Cs2TiO(P2O7) (Pnma): calculated and measured properties

Volume: expt.: 17.80 Å³/atom (293 K, diffraction) | calculated: DFT-r2SCAN 18.17 Å³/atom